Simulation summary

Calculations on cubic CsRbAl$_2$Cl$_6$ (space group F$\bar{4}$3m, no. 216) with PET-OMat-S (machine-learned potential) yield a bulk elastic modulus of 21 GPa.
Calculations on cubic TiPd$_2$Ir (space group Fm$\bar{3}$m, no. 225) with PBE (remark: doubtful: it includes the strain energy of another functional's geometry) yield a formation enthalpy of -0.21 eV/atom.
Calculations on tetragonal LaRu$_2$Ge$_2$ (space group I4/mmm, no. 139) (pressure: 8 GPa) with LDA yield a volume of 17.1 Å^3/atom.
With PBEsol, we obtain for a sheet of MnBi2Se4 an E$_{vac}$ − E$_{CBM}$ of 4.59 eV.
With MACE-MPA-0 (machine-learned potential), we obtain for trigonal HgZn$_3$S$_2$Se$_2$ (space group P3m1, no. 156) an elastic tensor component C$_{44}$ of 21.07 GPa, a ν$_H$ of 0.316, a v$_L$ (polycrystal) of 4.059 km s⁻¹, a speed of sound (shear waves, polycrystal) of 2.105 km s⁻¹ and a θ$_D$ from elastic constants of 244.5 K.
With PET-OMAD-S (machine-learned potential), we obtain for tetragonal Ag$_2$Cu$_2$SeTe (space group P4mm, no. 99) an elastic tensor component C$_{44}$ of 0.67 GPa, a ν$_H$ of 0.455, a v$_L$ (polycrystal) of 3.147 km s⁻¹, a speed of sound (shear waves, polycrystal) of 0.901 km s⁻¹ and a θ$_D$ from elastic constants of 116.5 K.
With PET-MAD-S 1.6 (machine-learned potential), we obtain for monoclinic Ge$_4$SSe$_3$ (space group Cm, no. 8) (remark: doubtful: it includes the strain energy of another functional's geometry) a ΔE vs. Pm order of -0.672 meV/atom.
With MACE-MPA-0+D3(BJ) (machine-learned potential), we obtain for tetragonal Li$_2$LuCl$_5$ (space group I4/m, no. 87) (-2.25% [110] uniaxial strain) a strain-induced change in total energy of 1.030 meV/atom and a uniaxial stress σ (positive in tension) of -0.617 GPa.
Calculations on In3GaO6 (space group R3) (-1.5% biaxial strain in the (0001) plane) with PET-OMat-S (machine-learned potential) yield a strain-induced change in total energy of 5.403 meV/atom and a direction-averaged in-plane stress σ$_{ip}$ (positive for tension) of -4.793 GPa.
Calculations on α-lead monoxide (space group P4/nmm, no. 129) with optB88-vdW yield a volume of 21.5 Å^3/atom. Measurements on it find a volume of 19.68 Å³/atom (77 K, diffraction).
With PBEsol, we obtain for α-quartz silicon dioxide (space group P3$_2$21, no. 154) ((0001) biaxial strain, ε$_∥$ = +1%, ε$_⊥$ = 0) a nearest-neighbor distance averaged over all atoms of 1.621 angstrom, a d$_{min}$(Si–first shell) of 1.621 angstrom and a d$_{max}$ from Si to its first coordination shell of 1.624 angstrom.
Calculations on tetragonal La$_3$In$_4$Cl (space group I4/mcm, no. 140) with PBEsol yield a volume of 27.1 Å^3/atom.
With GLLB-SC, we obtain for Cd3ZnTe4 (space group Cm) (-3% biaxial strain in the (001) plane) a direction-averaged hole mass m$_h$ (harmonic mean) of 0.256 m₀.
With HSE06, we obtain for orthorhombic hafnium orthosilicate (HfSiO$_4$) (space group Ima2, no. 46) (pressure: 3 GPa) a calculated band gap of 6.00 eV. In experiments on HfSiO4 (amorphous) at ambient pressure, the band gap is 6.0 eV.
With r2SCAN, we obtain for tetragonal PbSrTi$_2$O$_6$ (space group P4/mmm, no. 123) (pressure: 5 GPa) a volume of 11.8 Å^3/atom.
With r2SCANh, we obtain for MgPb2SSe2 (space group P-3m1) a calculated minimum direct band gap of 1.436 eV.
Calculations on L10 NiFe ((001) biaxial strain, ε$_∥$ = +2%, ε$_⊥$ = 0) with SevenNet-l3i5 (machine-learned potential) yield a strain-induced change in total energy of 12.75 meV/atom and a direction-averaged in-plane stress σ$_{ip}$ (positive for tension) of 8.697 GPa.
Calculations on gallium(III) arsenide (GaAs) ([110], [001] shear strain component = +2.25%) with PBE (remark: without LO-TO splitting) yield a maximum zone-center phonon frequency (no LO-TO splitting) of 255 cm^-1. When unstrained GaAs (F-43m) is measured, the highest zone-centre phonon is 267.5 cm⁻¹ (zone-centre TO phonon).
Calculations on trigonal Zn$_3$S$_2$Se (space group P3m1, no. 156) with WC yield a calculated minimum direct band gap of 1.302 eV.
With PBEsol, we obtain for monoclinic Au$_3$Ag$_2$In$_2$Si$_3$ (space group Pm, no. 6) a formation enthalpy of 0.08 eV/atom.
With AM05, we obtain for rhombohedral SrSc$_2$TiO$_6$ (space group R32, no. 155) (remark: doubtful) a direction-averaged hole mass m$_h$ (harmonic mean) of 1.578 m₀.
With PBE+D3(BJ), we obtain for trigonal Ag$_2$ZnIn$_2$S$_5$ (space group P3m1, no. 156) a volume of 24.3 Å^3/atom.
Calculations on a sheet of GaTe (+3% uniaxial strain in its plane, at right angles to a shortest lattice vector) with r2SCAN (remark: without LO-TO splitting) yield a maximum zone-center phonon frequency (no LO-TO splitting) of 287 cm^-1.
Calculations on hexagonal sodium antimonide (space group P6$_3$/mmc, no. 194) with RPBE yield a volume of 31.1 Å^3/atom. In experiments on Na3Sb (P63/mmc), the volume is 29.48 Å³/atom (diffraction).
With MACE-MPA-0 (machine-learned potential), we obtain for orthorhombic Na$_2$HgSiO$_4$ (space group C222$_1$, no. 20) a volume of 15.1 Å^3/atom.
Calculations on tetragonal V$_2$ZnAl (space group P4/mmm, no. 123) with PBEsol yield a density of states within about 0.2 eV of the Fermi energy of 0.727 states/eV per atom and a Fermi-surface average of v$_F$ of 2.815 10⁵ m/s.
Calculations on FeSi-type RuSi (space group P213) (+1.2% biaxial strain in the (001) plane) with PBEsol yield a strain-induced change in total energy of 3.483 meV/atom and a direction-averaged in-plane stress σ$_{ip}$ (positive for tension) of 3.527 GPa.
Calculations on hexagonal Y$_5$GaN$_6$ (space group P$\bar{6}$m2, no. 187) with PBEsol (remark: without LO-TO splitting) yield a maximum zone-center phonon frequency (no LO-TO splitting) of 725 cm^-1.
With PW91, we obtain for orthorhombic MnFe$_2$ (space group Fmmm, no. 69) ([001], [100] shear strain component = +3%) a magnetic moment per atom of 1.78 Bohr magnetons per atom.
With rev-vdW-DF2, we obtain for rhombohedral Sn$_3$ZnO$_4$ (space group R3m, no. 160) (pressure: 0.5 GPa) a lattice parameter a of 3.731 angstrom, a lattice parameter c of 33.52 angstrom, a density ρ of 5.988 g/cm³, a nearest-neighbor distance averaged over all atoms of 2.151 angstrom, a d$_{min}$(Zn–first shell) of 2.012 angstrom and a d$_{max}$ from Zn to its first coordination shell of 2.173 angstrom.
Calculations on rhombohedral In$_2$GaAlS$_6$ (space group R3, no. 146) with MACE-MPA-0 (machine-learned potential) yield an elastic tensor component C$_{44}$ of 11.46 GPa, a ν$_H$ of 0.390, a v$_L$ (polycrystal) of 4.710 km s⁻¹, a speed of sound (shear waves, polycrystal) of 1.998 km s⁻¹ and a θ$_D$ from elastic constants of 246.4 K.
Calculations on hexagonal mercuric sulfide (HgS) (space group P6$_3$mc, no. 186) with PBE (remark: doubtful) yield a VRH shear modulus G of 14.46 GPa, a Young's modulus E in the Hill approximation of 39.58 GPa, an elastic tensor component C$_{11}$ of 71.28 GPa, an elastic tensor component C$_{12}$ of 45.00 GPa, an elastic tensor component C$_{13}$ of 34.32 GPa and an elastic tensor component C$_{33}$ of 81.83 GPa.